Simulation summary

V2Mo3O12 [Pbcn] by r²SCAN+U → formation energy -2.1 eV/atom
NaLi5Cu4Be5Sn4SiS20 [I-4] by r²SCANh → formation energy -0.9 eV/atom
Ba10Th5Ta8W2N30 [I4/m] by r2SCAN → formation energy -1.5 eV/atom
Cs15Ca16CrI16Br32 [Cm] by r²SCAN0 → formation energy -2.2 eV/atom
Cs5YV2O8Te [P63/mmc] by r2SCAN → formation energy -2.4 eV/atom
Sr3Fe2O6 [R-3c] by r²SCAN+U → formation energy -2.5 eV/atom; vs experiment: Sr3Fe2O6 (I4/mmm): formation enthalpy -684.6 kcal/mol (298 K)
Mg8TiCd8Sn15P32 [P-4] by HSEsol → formation energy -0.3 eV/atom
Si2ON2 [Imm2] by r2SCAN → formation energy -1.8 eV/atom; vs experiment: Si2ON2 (Cmc21): formation enthalpy -888 kJ/mol (powder, 298.15 K, Knudsen-cell mass spectrometry)